r2SCAN+rVV10 predicts that C17H17FO2 (space group P-1) has an average QTAIM charge of C of 0.13 e, an average QTAIM charge of H of 0.05 e, an average QTAIM charge of O of -1.20 e and an average QTAIM charge of F of -0.70 e.

DFT-r2SCAN gives N12Pa6U (space group R-3) a hull distance of 0.0 meV atom⁻¹, an atomization energy per atom of 7.28 eV atom⁻¹, a density of 10.78 g cm⁻³ and an E_form (SOC) of -1.991 eV atom⁻¹.

r2SCAN+rVV10 predicts that F13Ti2 (space group P-1) has an unscreened plasma frequency of 0.24 eV, an RMS Fermi velocity of 0.25 ×10⁵ m/s, a ρλ of 232 ×10⁻¹⁶ Ω m², a minimum plasma frequency of 0.09 eV, a Drude plasma energy (maximum over directions) of 0.33 eV and a ρλ product along the best axis of 133 ×10⁻¹⁶ Ω m².

DFT-r2SCAN predicts that B3Ba3F5O9Sr4 (space group P63mc) has a modulus of the boron nuclear quadrupole coupling e²Qq/h of 2.54 MHz and a max. NQR freq. (B) of 1.27 MHz.

DFT-r2SCAN predicts that H2LiNSr2 (space group Pnma) has an elastic stiffness constant C44 of 37.3 GPa, an elastic stiffness constant C55 of 8.5 GPa and an elastic stiffness constant C66 of 28.5 GPa.

DFT-r2SCAN gives Au3Ca2GaGe4 (space group P-4m2) a Ca 3d partial density of states at the Fermi level per eV per Ca atom of 0.14, an Au 5d partial density of states at the Fermi level per eV per Au atom of 0.085, a Ga 4s partial density of states at the Fermi level per eV per Ga atom of 0.063, a Ga 4p partial density of states at the Fermi level per eV per Ga atom of 0.071, a Ge 4s partial density of states at the Fermi level per eV per Ge atom of 0.049 and a Ge 4p partial density of states at the Fermi level per eV per Ge atom of 0.28.

DFT-r2SCAN predicts that NbP2Si2Ti (space group P4mm) has a phosphorus 3p band centre (filled states only, Fermi level at zero) of -3.35 eV.

DFT-r2SCAN predicts that O12PoSc6 (space group R-3) has a Vzz at the Sc nucleus of -4.34 ×10²¹ V/m², an electric field gradient asymmetry η at the scandium nucleus of 0.58, a modulus of the scandium nuclear quadrupole coupling e²Qq/h of 23.1 MHz, a max. NQR freq. (Sc) of 4.77 MHz, a Vzz at the Po nucleus of 8.07 ×10²¹ V/m² and an electric field gradient asymmetry η at the polonium nucleus of 0.00.

r2SCAN shifted to the HSE06 gap with spin–orbit coupling predicts that O6Rb2UZr (space group Fm-3m) has a zero-frequency electronic refractive index of 2.06, an ε∞ of 4.23, an index of refraction n for 589 nm light of 2.12, an Abbe value of 22, an E_onset (direct absorption, α = 1/μm) of 3.55 eV and a computed absorption threshold measured from the band-gap energy of 0.08 eV.

DFT-HSE06 gives C11H17F3N2O2 (space group P-1) a computed direct gap Eg^dir of 4.06 eV and a computed electronic band gap Eg with SOC included of 4.04 eV.

DFT-r2SCAN predicts that Al3Ca2Zn2 (space group C2/m) has a reflectance at 450 nm of 61 %, a reflectance at 550 nm of 62 %, a reflectance at 633 nm of 62 % and a reflectance at 650 nm of 62 %.

r2SCAN shifted to the HSE06 gap gives BaO12Pu3Rb4 (space group Im-3m) an optical absorption coefficient for vertical transitions at a wavelength of 589 nm of 0.00 per μm and a η_max of an ideal 0.5 μm thick solar cell (direct transitions only) of 17.1 %.

DFT-r2SCAN gives Chevrel-phase lead molybdenum sulfide a V/N of 19.2 A^3/atom. In the lab, it shows a volume of 18.63 Å³/atom (diffraction).

r2SCAN+rVV10 predicts that C28H22N2O18Sm2 (space group P-1) (remark: 4f levels left out) has a hull distance of 171 meV atom⁻¹ and a density of 2.34 g cm⁻³.

r2SCAN+rVV10 predicts that Co5PdTe12 (space group C2/m) has an average QTAIM charge of Co of 0.10 e, an average QTAIM charge of Pd of -0.22 e and an average QTAIM charge of Te of -0.02 e.

DFT-r2SCAN predicts that AlGa5V4 (space group P4/m) has an elastic stiffness constant C16 of -33.0 GPa.

DFT-r2SCAN predicts that MnRh (space group Cmmm) has a saturation magnetisation μ_0M_s of 0.52 T and a spin polarization at EF of 32 %.

DFT-r2SCAN gives NbPtRhV (space group Pmmm) a G of 113 GPa, a modulus of elasticity in tension of 291 GPa, a lateral contraction ratio ν of 0.29, a density of 12.3 g cm⁻³, a bulk modulus −V(∂P/∂V) of 225 GPa and a universal anisotropy index A^U of 0.82.

DFT-r2SCAN gives Nd3Pd6Sb5 (space group Pmmn) a V/N of 21.8 A^3/atom.

DFT-r2SCAN predicts that GaIn7Mg4 (space group P-1) has an ε2^inter(0.5 eV) of 236, an ε2^inter(0.75 eV) of 142, an ε2^inter(1 eV) of 82, an ε2^inter(1.25 eV) of 53, an ε2^inter(1.5 eV) of 40 and an ε2^inter(2 eV) of 18.

r2SCAN+rVV10 predicts that RbLuSe4 (space group P4/nbm) has an electron effective mass m* of 0.49 m₀.

r2SCAN with spin–orbit coupling predicts that Cs3AcAs2O6 (space group P-3m1) has a spin splitting of the valence band of 0.00 meV, a k-linear spin-splitting coefficient of the valence band of 0.00 eV Å, a conduction band spin-splitting energy of 0.00 meV and a conduction-band spin-splitting coefficient α of 0.00 eV Å.

r2SCAN+rVV10 gives Cl3CuZn (space group C2/m) an electron effective mass m* of 0.41 m₀.

DFT-r2SCAN predicts that HfVSn (space group P4/nmm) has a 5p orbital population per Sn atom (occupied states) of 3.2 and a tin 5p band centre (filled states only, Fermi level at zero) of -3.07 eV.